Within DFT (PBEsol), high quartz (silica) (biaxially strained by +2% in the (10-10) plane) is found to have a strain energy per atom of 6.816 meV/atom and an average in-plane stress (tensile positive) of 4.101 GPa.
Within r2SCAN meta-GGA, silver chromium diselenide (R3m) is found to have a magnetic moment per atom of 0.75 Bohr magnetons per atom. In experiments on AgCrSe2 (R3m), the saturation moment per atom is 0.7 μB (hexagonal delafossite-type, polar R3m, single crystal, in a saturating field, pulsed-field magnetization).
tetragonal silver indium sulfide (biaxially strained by -1% in the (110) plane) was studied in HSE06@PBE, where its computed lowest direct band-gap energy E_dir equals 1.436 eV. When unstrained AgInS2 (chalcopyrite, I-42d) is measured, the band gap is 1.87 eV (direct).
ZnTlGaO₄ (R3m) (at p = 3 GPa) was studied in DFT (PBEsol), where its conduction-band effective mass equals 0.13 m0.
MoSSe (P3m1) (biaxially strained by +0.5% in the (0001) plane) was studied in DFT-LDA, where its computed VBM–CBM gap equals 0.28 eV. As measured, MoSSe (P3m1) has an optical gap of 1.78 eV (film, 1 layer, 0 K, photoluminescence of the neutral exciton).
KNaSe (Pnma) was studied in MACE-MPA-0 (machine-learned potential), where its volume per atom equals 28.6 Å³/atom. When it is measured, the volume is 28.00 Å³/atom (diffraction).
fluorite zirconium dioxide was studied in PET-OMAD-S (machine-learned potential), where its lowest zone-center optical phonon frequency (negative if imaginary) equals 241.7 cm-1.
CdSnS₂ (P4mm) was studied in r2SCAN meta-GGA (remark: doubtful), where its density of states within about 0.2 eV of the Fermi energy equals 0.064 states/eV per atom.
Within DFT (PBE), HfTi3O8 (P2/m) is found to have an E_f of -3.14 eV per atom.
ordered Zr₁.₅Ti₀.₅N (Pm) (biaxially strained by +2.4% in the (010) plane) was studied in DFT (PBE), where its density of states within about 0.4 eV of the Fermi energy equals 0.548 states/eV per atom.
Within rVV10, WMo3 (P2/m) is found to have a volume per atom of 16.2 Å³/atom.
Within WC, TiNbSi₂ (Cmmm) is found to have a density of states within about 0.2 eV of the Fermi energy of 0.533 states/eV per atom.